Calculated properties

compound & symmetry & system & measured & functional & remark & result \\
\hline
Zr2PbMgS6 & Pm & neutral vacancy on the Zr sublattice, 30-atom cell & - & LDA & - & calculated maximum bandgap in the neighbourhood of the Fermi energy 1.170 eV; calculated energy gap between occupied and unoccupied states 1.170 eV \\
Ta2O5 & Pmmn & Hf substituting for Ta, 12.5% Hf & Ta2O5 (phase not stated): band gap = 4.0 eV (n-type) & HSEsol & - & calculated maximum bandgap in the neighbourhood of the Fermi energy 3.025 eV; calculated energy gap between occupied and unoccupied states 0.000 eV \\
Al2InScO6 & R3 & neutral antisite Al on the Sc sublattice, 40-atom cell & - & HSEsol & - & calculated maximum bandgap in the neighbourhood of the Fermi energy 4.851 eV; calculated energy gap between occupied and unoccupied states 4.851 eV \\
rutile-type silicon dioxide & - & Sb substitutional on Si, 1 in 8 & undoped SiO2 (P42/mnm): optical gap = 8.75 eV (single crystal, 290 K, optical absorption threshold) & HSEsol & - & calculated maximum bandgap in the neighbourhood of the Fermi energy 3.316 eV; calculated energy gap between occupied and unoccupied states 0.000 eV \\
rutile titania & P4_2/mnm & W substitutional on Ti, 1 in 8 & undoped TiO2 (rutile, P42/mnm): band gap = 3.0 eV (bulk) & HSE06 & doubtful: the moment doesn't fit the electron count, so bands are partly filled on this k-mesh & calculated maximum bandgap in the neighbourhood of the Fermi energy 2.689 eV; calculated energy gap between occupied and unoccupied states 0.000 eV; net magnetic moment of the simulation cell (spin only) 1.499 Bohr magnetons; max. atomic spin moment ms 0.783 Bohr magnetons \\
antifluorite disodium oxide & - & neutral vacancy on the Na sublattice, 48-atom cell & - & PBE & - & calculated maximum bandgap in the neighbourhood of the Fermi energy 1.927 eV; calculated energy gap between occupied and unoccupied states 0.000 eV \\
Ga2InP2As & Imm2 & Sn substitutional on As, 1 in 5 & - & PBE+D3(BJ) & - & calculated maximum bandgap in the neighbourhood of the Fermi energy 0.327 eV; calculated energy gap between occupied and unoccupied states 0.000 eV \\
KNaSb2O6 & R3 & neutral K interstitial, 30-atom cell & - & mBJ & - & calculated maximum bandgap in the neighbourhood of the Fermi energy 4.295 eV; calculated energy gap between occupied and unoccupied states 0.000 eV \\